Simulation summary

* HfZr3O8 [Pmm2]: PBE cell parameter a 3.610 Å, unit-cell parameter b 7.219 Å, lattice parameter c 5.256 Å
* orthorhombic W2Ta [#69]: PBEsol cell parameter a 3.185 Å, unit-cell parameter b 4.528 Å, lattice parameter c 13.51 Å, D_calc 18.70 g cm⁻³, average nearest-neighbor distance ⟨dNN⟩ 2.726 Å, separation of the closest pair of atoms 2.706 Å
* BaSrTi2O6 [I4mm]: PBEsol cell parameter a 5.558 Å, lattice parameter c 7.954 Å
* monoclinic Ta2ScYO8 [#5]: LDA cell parameter a 6.785 Å, unit-cell parameter b 10.58 Å, lattice parameter c 4.957 Å, D_calc 7.712 g cm⁻³, average nearest-neighbor distance ⟨dNN⟩ 1.949 Å, average distance between Sc and its 8 nearest neighbours 2.232 Å
* tetragonal InAgMg6 [#123]: PBE (remark: doubtful: the k-mesh, or the interpolation on it, may be too coarse) cell parameter a 4.475 Å, lattice parameter c 8.641 Å
* rhombohedral PbMgSSe [#160], As substituting for S, 1/7 substitution: PBE cell parameter a 4.046 Å, lattice parameter c 20.25 Å, avg. dopant–NN distance (3 neighbors) 2.797 Å, relative change in mean atomic volume 0.282 %
* CaCu5-type Cu5Y [#191]: r2SCAN cell parameter a 5.008 Å, lattice parameter c 4.029 Å; vs experiment: a = 5.005, c = 4.097 Å (diffraction)
* trigonal GaIn2N3 [#156], Hg substituting for In (site 1 of 2), 1/8 substitution: r2SCAN cell parameter a 3.411 Å, lattice parameter c 8.523 Å, avg. dopant–NN distance (4 neighbors) 2.259 Å, relative change in mean atomic volume 0.575 %
* monoclinic TaHf6C7 [#12]: PBE cell parameter a 10.84 Å, unit-cell parameter b 3.267 Å, lattice parameter c 9.793 Å, β (conventional cell) 95.75 degrees
* monoclinic Al5Zn3 [#10], Mg substituting for Zn (next to 9 Al and 3 Zn), x_Mg = 8.33%: r2SCAN cell parameter a 4.799 Å, unit-cell parameter b 2.811 Å, lattice parameter c 9.280 Å, avg. dopant–NN distance (12 neighbors) 2.848 Å, relative change in mean atomic volume 1.300 %
* tetragonal WZrTe8 [#89]: PBEsol cell parameter a 6.479 Å, lattice parameter c 6.890 Å, D_calc 7.439 g cm⁻³, average nearest-neighbor distance ⟨dNN⟩ 2.844 Å, average distance between W and its 8 nearest neighbours 2.833 Å
* Ba2CuO2Te [P4/mmm], In substituting for Cu, 1 in 4: PBE cell parameter a 4.254 Å, lattice parameter c 7.680 Å, avg. dopant–NN distance (4 neighbors) 2.215 Å, relative change in mean atomic volume 0.864 %